Within r²SCAN, HfTi4N5 in #166 is found to have a cell parameter a of 3.044 Å, a unit cell dimension c of 37.13 Å, a mass per unit volume of 7.358 g/cm3 and a mean distance to the closest neighbouring atom of 2.140 Å.

Within PBE+U, Ba2Ni3AgO6 in #69 is found to have a cell parameter a of 8.835 Å, a b lattice parameter of 11.56 Å and a unit cell dimension c of 14.07 Å.

Within GGA-PBE, ReMn5Pt2 in #123 (-3% biaxial strain in the (001) plane) is found to have a cell parameter a of 3.662 Å, a unit cell dimension c of 7.532 Å, a mass per unit volume of 13.99 g/cm3, a mean distance to the closest neighbouring atom of 2.589 Å, a shortest Pt–neighbor distance in the first coordination shell of 2.589 Å and a longest Pt–X distance (X = first-shell neighbor) of 2.634 Å.

Ga4C in #215 was studied in r²SCAN, where its cell parameter a equals 4.296 Å, its mass per unit volume equals 6.092 g/cm3, its mean distance to the closest neighbouring atom equals 2.045 Å and its shortest interatomic distance involving Ga equals 2.045 Å.

Within GGA-PBE, MgZn4O5 in #8 is found to have a cell parameter a of 10.84 Å, a b lattice parameter of 3.276 Å, a unit cell dimension c of 8.000 Å, a mass per unit volume of 4.921 g/cm3, a mean distance to the closest neighbouring atom of 1.994 Å and a lattice angle β of the conventional cell of 119.6 degrees.

Within GGA-PBE, Pb2FeNbO6 in #123 (remark: not the ground state) is found to have a cell parameter a of 3.988 Å, a unit cell dimension c of 8.203 Å, a mass per unit volume of 8.391 g/cm3, a mean distance to the closest neighbouring atom of 2.131 Å, a shortest Fe–neighbor distance in the first coordination shell of 1.994 Å and a longest Fe–X distance (X = first-shell neighbor) of 2.110 Å. As measured, PbNb0.5Fe0.5O3 (alloy, rhombohedral perovskite, R3m) has a density of 8.47 g/cm³ (ceramic, 298 K, X-ray density, X-ray diffraction).

Sn2Ge3Si3 in #8 was studied in GGA-PBEsol, where its cell parameter a equals 13.50 Å, its b lattice parameter equals 4.098 Å, its unit cell dimension c equals 7.113 Å, its mass per unit volume equals 4.623 g/cm3, its mean distance to the closest neighbouring atom equals 2.442 Å and its lattice angle β of the conventional cell equals 99.88 degrees.

ScVAs2 in R-3m was studied in GGA-PBEsol, where its cell parameter a equals 3.721 Å, its unit cell dimension c equals 17.73 Å, its mass per unit volume equals 5.758 g/cm3, its mean distance to the closest neighbouring atom equals 2.573 Å, its shortest V–neighbor distance in the first coordination shell equals 2.537 Å and its longest V–X distance (X = first-shell neighbor) equals 2.537 Å.

Within GGA-PBEsol, In2PbP2 in #63 (-1.6% uniaxial strain along [100]) is found to have a cell parameter a of 3.173 Å, a b lattice parameter of 13.33 Å, a unit cell dimension c of 11.34 Å, a mass per unit volume of 6.909 g/cm3, a mean distance to the closest neighbouring atom of 2.568 Å and a shortest In–neighbor distance in the first coordination shell of 2.640 Å.

rock salt MgO was studied in GGA-PBE, where its cell parameter a equals 4.247 Å, its mass per unit volume equals 3.495 g/cm3, its mean distance to the closest neighbouring atom equals 2.123 Å, its shortest Mg–neighbor distance in the first coordination shell equals 2.123 Å and its longest Mg–X distance (X = first-shell neighbor) equals 2.123 Å. Measurements on it find a = 4.212 Å (powder, 298 K, fine-grained sample, X-ray camera) and a density of 3.579 g/cm³ (rock salt, 293 K, bulk density).

gray selenium (Se) (+1.6% biaxial strain in the (0001) plane) was studied in PBE+D3(BJ), where its cell parameter a equals 4.124 Å, its unit cell dimension c equals 5.092 Å, its mass per unit volume equals 5.245 g/cm3, its mean distance to the closest neighbouring atom equals 2.437 Å, its shortest Se–neighbor distance in the first coordination shell equals 2.437 Å and its longest Se–X distance (X = first-shell neighbor) equals 2.437 Å. When unstrained Se (P3221) is measured, a = 4.355, c = 4.949 Å (diffraction). When unstrained Se (hexagonal (metallic), P3121) is measured, the density is 4.79 g/cm³.

GeSi3 in P-6m2 was studied in GGA-PBEsol, where its cell parameter a equals 3.871 Å, its unit cell dimension c equals 12.79 Å, its mass per unit volume equals 3.139 g/cm3, its mean distance to the closest neighbouring atom equals 2.369 Å, its shortest Si–neighbor distance in the first coordination shell equals 2.359 Å and its longest Si–X distance (X = first-shell neighbor) equals 2.418 Å.